Compound & Symmetry & Case & Functional & Remark & Result & measured \\
\hline
IOPr & P4/nmm, no. 129 & - & PBE & - & maximum spin magnetic moment on a single atom 1.894 μ_B & - \\
Bi5Eu3Sc & Cmcm, no. 63 & - & PBE+U & - & maximum spin magnetic moment on a single atom 6.750 μ_B & - \\
NaO6Si2Ti pyroxene & C2/c, no. 15 & - & PBE & - & maximum spin magnetic moment on a single atom 0.837 μ_B & - \\
2H-BaMnO3 & P63/mmc, no. 194 & -1% equibiaxial strain in (10-10) & PBEsol & not the ground state & maximum spin magnetic moment on a single atom 2.671 μ_B; E_strained − E_unstrained 2.204 meV per atom; average of the two in-plane principal stresses (tension taken as positive) -2.384 GPa & unstrained BaMnO3 (P63/mmc): ordered moment = 1.31 μB (for Mn, 1.7 K, neutron powder diffraction) \\
CoK3O3 & C2/m, no. 12 & - & PBE+U & - & maximum spin magnetic moment on a single atom 2.920 μ_B & - \\
Fe4MgNiO8 & R3m, no. 160 & - & HSE06 & not the ground state & maximum spin magnetic moment on a single atom 4.234 μ_B & - \\
LaCeBr6 & P-6 & -2% uniaxial strain along [11-20] & PBE+D3(BJ)+U & - & maximum spin magnetic moment on a single atom 0.991 μ_B & - \\
Sr5Fe2V3O14 & P-3m1 & - & r2SCAN & - & maximum spin magnetic moment on a single atom 3.630 μ_B & - \\